Calculated properties

We ran r2SCAN on TiTa2NbC4 (I-4m2) and found that its a is 4.436 Å, its length of lattice vector c is 8.876 Å, its theoretical density is 10.47 g cm⁻³ and its average nearest-neighbor distance is 2.205 Å. We ran PBEsol on hcp Y (P63/mmc) (+1% biaxial strain in the (0001) plane) and found that its a is 3.634 Å, its length of lattice vector c is 5.565 Å, its theoretical density is 4.640 g cm⁻³, its average nearest-neighbor distance is 3.485 Å, its d_min(Y–first shell) is 3.485 Å and its maximum distance from Y to its first-shell neighbors is 3.634 Å. Experimentally, unstrained Y (hexagonal, P63/mmc) has a = 3.65 Å. Experimentally, unstrained Y (α, hcp, P63/mmc) has a density of 4.469 g/cm³. When NaNCO (R3m) (-1.5% biaxial strain in the (0001) plane) is calculated with r2SCAN, the a is 3.508 Å, the length of lattice vector c is 15.18 Å, the theoretical density is 2.003 g cm⁻³, the average nearest-neighbor distance is 1.501 Å, the d_min(N–first shell) is 1.185 Å and the maximum distance from N to its first-shell neighbors is 1.185 Å. As measured, unstrained NaNCO (F5_1 type, R3m) has a density of 1.937 g/cm³. As measured, unstrained NaNCO (R3m) has a = 3.576, c = 15.1 Å. We ran PBEsol on nickeline (NiAs) (P63/mmc) (-1% biaxial strain in the (11-20) plane) and found that its a is 3.583 Å, its length of lattice vector c is 4.892 Å, its theoretical density is 8.076 g cm⁻³, its average nearest-neighbor distance is 2.408 Å, its d_min(Ni–first shell) is 2.408 Å and its maximum distance from Ni to its first-shell neighbors is 2.446 Å. In experiments on unstrained NiAs (NiAs type, P63/mmc), a = 3.62, c = 5.04 Å. In experiments on unstrained NiAs (niccolite, P63/mmc), the density is 7.8 g/cm³ (specific gravity). When Ti2VC3 (I4/mmm) is calculated with PBEsol, the a is 2.997 Å, the length of lattice vector c is 12.68 Å, the theoretical density is 5.330 g cm⁻³ and the average nearest-neighbor distance is 2.088 Å. We ran PBEsol on CaZn2P2 (P-3m1) (at 20 GPa) and found that its a is 3.780 Å, its length of lattice vector c is 6.239 Å, its theoretical density is 5.007 g cm⁻³, its average nearest-neighbor distance is 2.375 Å, its d_min(Ca–first shell) is 2.689 Å and its maximum distance from Ca to its first-shell neighbors is 2.689 Å. When CaZn2P2 (trigonal P-3m1 Zintl phase) at ambient pressure is measured, a = 4.038, c = 6.836 Å (powder X-ray diffraction refinement). We ran PBEsol on TiRuAgAl (I-4m2) and found that its a is 3.734 Å, its length of lattice vector c is 8.510 Å, its theoretical density is 7.943 g cm⁻³ and its average nearest-neighbor distance is 2.640 Å. When zinc-blende ZnTe (+1% uniaxial strain along [111]) is calculated with PBEsol, the a is 6.077 Å, the theoretical density is 5.713 g cm⁻³, the average nearest-neighbor distance is 2.629 Å, the d_min(Te–first shell) is 2.629 Å, the maximum distance from Te to its first-shell neighbors is 2.638 Å and the strain averaged over the two transverse directions is -0.198 %. Experimentally, unstrained ZnTe (cubic, F-43m) has a density of 5.636 g/cm³ (single crystal, 298 K). Experimentally, unstrained ZnTe (zincblende, F-43m) has a = 6.101 Å (298 K). We ran PBEsol on half-Heusler VFeSb (at 8 GPa) and found that its a is 5.645 Å, its theoretical density is 8.440 g cm⁻³, its average nearest-neighbor distance is 2.444 Å, its d_min(Fe–first shell) is 2.444 Å, its maximum distance from Fe to its first-shell neighbors is 2.444 Å and its relative change in volume ΔV/V_0 is -4.004 %. In experiments on VFeSb (F-43m) at ambient pressure, a = 5.826 Å (polycrystal, 300 K, powder XRD). We ran PBEsol on CaCuP (P6_3/mmc) and found that its a is 3.980 Å, its length of lattice vector c is 7.802 Å, its theoretical density is 4.176 g cm⁻³ and its average nearest-neighbor distance is 2.537 Å. Measurements on it find a = 4.06, c = 7.811 Å (powder XRD). When ZnO (F-43m) (at 6 GPa) is calculated with PBEsol, the a is 4.494 Å, the theoretical density is 5.954 g cm⁻³, the average nearest-neighbor distance is 1.946 Å, the d_min(O–first shell) is 1.946 Å, the maximum distance from O to its first-shell neighbors is 1.946 Å and the relative change in volume ΔV/V_0 is -3.677 %. Experiment gives ZnO (hexagonal, P63mc) at ambient pressure a density of 5.66 g/cm³. Experiment gives ZnO (zinc blende, F-43m) at ambient pressure a = 4.463 Å. When MgZnSSe (P3m1) (-1.5% biaxial strain in the (0001) plane) is calculated with PBEsol, the a is 3.908 Å, the length of lattice vector c is 6.644 Å, the theoretical density is 3.792 g cm⁻³, the average nearest-neighbor distance is 2.403 Å, the d_min(Se–first shell) is 2.429 Å and the maximum distance from Se to its first-shell neighbors is 2.488 Å.